DFT results

With DFT (LDA), we obtain for a neutral missing Zn atom (site 1 of 3) in ordered Mg0.125Cd0.125Zn0.75S (space group P-42m) (32-atom cell) (remark: doubtful: the moment doesn't fit the electron count, so bands are partly filled on this k-mesh) a net spin moment of the cell of 0.590 μB and a largest spin moment on one atom of 0.081 μB.

With rVV10, we obtain for ZrTi2SnSe8 (space group C2/m) a density of states within about 0.4 eV of the Fermi level of 0.341 states/eV per atom, a shear modulus (Hill average) of 16.37 GPa, a Young's modulus (Hill average) of 42.68 GPa and a Poisson's ratio (Hill average) of 0.303.

Calculations on an ordered CoIn0.2Al0.8(110) slab (space group P4/mmm) (8.0 Å film) with MACE-MPA-0 (machine-learned potential) yield a surface energy of 1.80 J/m².

Calculations on a CsScCdCl6(11-20) slab (space group P312) (13.3 Å film) with DFT (r2SCAN) yield an electron affinity of 3.76 eV.

With DFT-PBEsol, we obtain for Mg2InN (space group R-3m) (remark: doubtful) a density of states within about 0.4 eV of the Fermi level of 0.240 states/eV per atom.

With PBEsol+DMFT, we obtain for a (010) film of AgCo2NiF8 (about 10 Å thick (on the ordered crystal's own axes)) (remark: not the ground state) a computed band gap of 0.00 eV.

Calculations on Ta3Mn7FeAl (space group P3m1) with DFT (r2SCAN) yield a lattice constant a of 4.829 Å and a lattice constant c of 7.771 Å.

Calculations on a sheet of ZrSe2 (space group P63mc) (4 layers) with r²SCAN+rVV10 (remark: doubtful) yield an electron affinity of 5.36 eV. Experimentally, ZrSe2 (P-3m1) has an electron affinity of 5.02 eV ((001) face, photoemission threshold minus known band gap).

With DFT (r2SCAN), we obtain for an ordered Na0.8Li0.2I(001) slab (space group Immm) (11.2 Å film) an electron affinity of 1.97 eV.

With MACE-MPA-0 (machine-learned potential), we obtain for ordered Ti3In0.5Ga0.5O (space group Amm2) a shear modulus (Hill average) of 65.13 GPa, a Young's modulus (Hill average) of 170.2 GPa, a highest zone-centre vibration of the computed cell of 437.8 cm⁻¹, an energy of mixing from Ti3GaO and Ti3InO in the Cmcm structure of 7.012 meV/atom, a Poisson's ratio (Hill average) of 0.307 and a longitudinal speed of sound in a polycrystal of 6.296 km/s.

With hybrid DFT (HSE06), we obtain for Ga substituting for Si in MgAg2SiS4 (space group I-42m) (1 in 4) a computed widest gap near the Fermi level of 2.467 eV and a computed gap between filled and empty levels of 0.000 eV.

With hybrid DFT (HSE06), we obtain for a CsBH4(001) slab (space group F-43m) (14.4 Å film) an electron affinity of 0.62 eV.

With r²SCAN+D3(BJ), we obtain for a sheet of HfPt4S4Se6 (space group C2/m) (1 layer) a cleavage energy of 0.40 J/m².

Calculations on Sn4As3Se (space group Cmmm) with hybrid DFT (HSE06) yield a density of states within about 0.4 eV of the Fermi level of 0.385 states/eV per atom.

Calculations on Zn on the Pd site (next to 11 Ag and 1 Pd) in Pd3Ag13 (space group Amm2) (1 in 6) with DFT (r2SCAN) yield a lattice constant a of 8.152 Å, a lattice constant b of 8.030 Å, a lattice constant c of 8.172 Å, a mean distance from the doped site to its 12 nearest neighbours of 2.855 Å and a change in volume per atom of -0.185 %.

Calculations on Sr4RhPt (space group C2/c) with DFT-PBEsol yield a density of states within about 0.4 eV of the Fermi level of 0.462 states/eV per atom.